tetragonal ZrLaGe (space group P4/nmm), neutral zirconium-on-lanthanum antisite (Zr_{La}), 24-atom cell, from the pure elements
functional: PBEsol
defect formation energy: 0.5 eV

HfZrN (space group P3m1), (11-20) surface, 8.1 Å film
functional: mBEEF
remark: doubtful: it includes the strain energy of another functional's geometry
surface energy γ: 2.0 J/m2

orthorhombic GaPt₃Ba₂ (space group Pmm2)
functional: r2SCAN
cell parameter a: 4.316 Å
b-axis length: 4.609 Å
length of lattice vector c: 7.896 Å

rhombohedral Ag₃NO₃Se (space group R3c), germanium on the oxygen site (Ge_{O}), 1 in 12
functional: HSE06
remark: doubtful: it includes the strain energy of another functional's geometry
substitutional energy: 1.7 eV

VNb₃Te₈, 2D form
functional: BEEF-vdW
remark: not the ground state; doubtful
WF: 4.9 eV

Hf2CrN3 (space group I4/mmm), (001) surface, 13.1 Å film
functional: PBEsol
WF: 2.4 eV

pyrite-type tin dioxide (space group Pa3̄)
functional: HSE06
calculated max. energy gap near E_F: 2.671 eV
calculated gap between the highest occupied and lowest unoccupied levels: 2.671 eV
experiment: SnO2 (rutile, P42/mnm): band gap 3.7 eV (0 K)

hexagonal Ni₂ZrSi (space group P6₃/mmc), (101̄0) surface plane, 6.8 Å film
functional: HSE06
WF: 3.7 eV

cubic ZnNiHfMg (space group F4̄3m)
functional: r2SCAN
average DOS within approximately ±0.4 eV of the Fermi level: 0.490 states/eV per atom

CaLaZn (space group I4mm), neutral Ca-on-Zn antisite, 27-atom cell
functional: PBEsol
average DOS within approximately ±0.4 eV of the Fermi level: 1.056 states/eV per atom

cubic LaK₂O₆I (space group Fm3̄m), neutral oxygen monovacancy (V_{O}), 40-atom cell, from the pure elements
functional: r2SCAN+rVV10
remark: doubtful: it includes the strain energy of another functional's geometry
defect formation energy: 2.9 eV

Mg3N2 (space group Ia-3)
functional: HSE06
calculated max. energy gap near E_F: 2.759 eV
calculated gap between the highest occupied and lowest unoccupied levels: 2.759 eV
experiment: band gap 2.8 eV

cubic BiNiIn (space group F4̄3m), aluminum on the nickel site (Al_{Ni}), 1 in 8
functional: PBEsol+DMFT
largest long-lived d-shell local moment in the paramagnetic state: 0.058 Bohr magnetons
max. instantaneous d moment: 0.949 Bohr magnetons

tetragonal Mn₃GeC (space group I4/mcm)
functional: r2SCAN
average DOS within approximately ±0.4 eV of the Fermi level: 0.473 states/eV per atom
spin polarisation in the vicinity of the Fermi level: -8.22 %
maximum spin magnetic moment on a single atom: 3.363 Bohr magnetons

Zr3TiSe2Te6 (space group P2/m), sheet, 1 layer
functional: rev-vdW-DF2
WF: 5.1 eV

Sr2SiO4 (space group Fddd)
functional: PBEsol
shear modulus (VRH average): 30.78 GPa
VRH Young's modulus: 82.99 GPa
isotropic Poisson ratio (VRH): 0.348
isotropic aggregate V_P: 5.570 km/s
transverse acoustic velocity v_T in polycrystalline form: 2.690 km/s